Computed values

Calculations on Lu1 N2 Ta1 (No. 194) with r2SCAN+rVV10 yield a density of states within about 0.2 eV of the Fermi level of 0.013 states/eV per atom.
Calculations on Cd1 Cs1 Li1 Se1 Te1 (No. 20) with DFT-HSE06 yield a density of 4.755 g/cm³, a mean distance to the nearest neighbour of 2.943 Å, a lattice constant a of 6.449 Å, a lattice constant b of 15.48 Å, a lattice constant c of 6.419 Å and a mean distance from Te to its 4 nearest neighbours of 2.868 Å.
Calculations on Ag2 Ge1 Mg1 O4 (No. 82) with r2SCAN+D3(BJ)-ATM yield a theoretical smallest direct gap of 0.994 eV.
With MS2, we obtain for AgGaSe2 (P3m1) a volume of 25.3 Å³/atom. In experiments on AgGaSe2 (I-42d), the volume is 24.42 Å³/atom (diffraction).
Calculations on Zn2GeSiN4 (I-4) with PET-OMat-S (machine-learned potential) yield a shear modulus (Hill average) of 106.5 GPa, a Young's modulus (Hill average) of 265.3 GPa, an elastic constant C11 of 267.4 GPa, an elastic constant C12 of 121.7 GPa, an elastic constant C13 of 134.1 GPa and an elastic constant C33 of 253.6 GPa.
With r2SCAN+rVV10, we obtain for N2 O1 Ti6 (No. 162) a formation energy of -1.70 eV/atom.
Calculations on Al1 C1 N1 Si1 (No. 156) with DFT-PBEsol yield a lowest optical phonon at the zone centre (negative if imaginary) of 242.2 cm⁻¹, a mean electronic relative permittivity of 5.836, a long-wavelength refractive index (mean over directions) of 2.416 and a birefringence (extraordinary less ordinary index) of 0.006.
With DFT-HSE06, we obtain for Al2O3 (P63/mmc) a theoretical smallest direct gap of 6.187 eV. In experiments on Al2O3 (R-3c), the band gap is 8.8 eV.
With WC, we obtain for ordered ZnS$_{0.8}$Se$_{0.2}$ (No. 8) (remark: doubtful: it includes the strain energy of another functional's geometry) a formation energy of -0.72 eV/atom.
With HISS, we obtain for As5 B1 Ga2 In2 (No. 119) a theoretical band gap of 0.97 eV.
With DFT-PBEsol, we obtain for Pt2CdB (P-3m1) a density of 14.89 g/cm³, a mean distance to the nearest neighbour of 2.347 Å, a lattice constant a of 3.053 Å, a lattice constant c of 7.095 Å and a mean distance from the Cd site to its 6 nearest neighbours of 2.887 Å.
With DFT-PBEsol, we obtain for MgTa2Ti (P4/mmm) a lowest optical phonon at the zone centre (negative if imaginary) of 64.27 cm⁻¹.